DFT results

formula & symmetry & case & observed & theory & remark & result \\
\hline
Cu4Zr2Te5S & Cm & +1.5% biaxial strain in the (001) plane & - & evGW@r2SCAN & - & computed E_gap 0.75 eV \\
delafossite copper(I) gallium oxide & - & +1.5% strain along the [11-20] axis, no transverse cell relaxation & - & DFT (r2SCAN) & - & m_e* 0.48 m_e \\
Sc2IrAgAl4 & Amm2 & -1.5% biaxial strain in the (010) plane, other dimensions held & - & DFT (r2SCAN) & - & average nearest-neighbour interatomic distance 2.580 Å; shortest bond length from Sc to its first coordination sphere 2.715 Å; maximum first-shell Sc–neighbour separation r_max 3.249 Å \\
TaNb3As2P2 & #5 & biaxially strained by +1.5% in the (001) plane & - & PET-OMat-S (machine-learned potential) & - & strain energy per atom 8.916 meV per atom; ⟨σ_∥⟩ (tension positive) 5.433 GPa \\
SrCaNi8Sn4 & #97 & - & - & r2SCAN-L & - & near-Fermi-level density of states (DOS, window half-width ≈ 0.4 eV) 0.743 states/eV per atom \\
CdHgSi2P4 & I-4 & - & - & PET-OMat-S (machine-learned potential) & - & lowest zone-centre optic mode frequency (negative when imaginary) 55.06 cm^-1 \\
FeCo2Si & #123 & - & FeCo2Si (Fm-3m): formation enthalpy -154 kJ/mol, or -0.398 eV/atom (powder, 298 K, high-temperature direct synthesis calorimetry) & DFT-PBEsol & - & formation enthalpy -0.36 eV per atom \\
TiSTe & #156 & biaxially strained by +1.2% in the (0001) plane & - & DFT (r2SCAN) & - & near-Fermi-level density of states (DOS, window half-width ≈ 0.2 eV) 0.378 states/eV per atom \\
Y2ScHf3Ir6 & #71 & - & - & DFT (r2SCAN) & - & formation enthalpy -0.93 eV per atom \\
Ti2Sn2S5Se3 & #156 & pressurized to 2 GPa & - & revTPSS & doubtful: the gap is so narrow that the bands may be crossed or inverted & computed lowest direct band-gap energy E_dir 0.273 eV \\
LuAlC & #63 & - & - & HISS & - & near-Fermi-level density of states (DOS, window half-width ≈ 0.2 eV) 0.071 states/eV per atom \\
La2Ru3CoAl4 & #115 & - & - & PET-OMat-S (machine-learned potential) & - & lowest zone-centre optic mode frequency (negative when imaginary) 65.10 cm^-1 \\